crystal; space group; case; theory; net spin moment [μB per atom]; experiment
NiPt; R-3m; -; DFT-LDA; 0.44; Ni0.5Pt0.5 (alloy, Fm-3m): saturation moment per atom = 0.22 μB (average moment per atom)
monoclinic MnCdSe2; Pm, No. 6; under biaxial strain of +1% in the (100) plane; PBE0; 0.00; -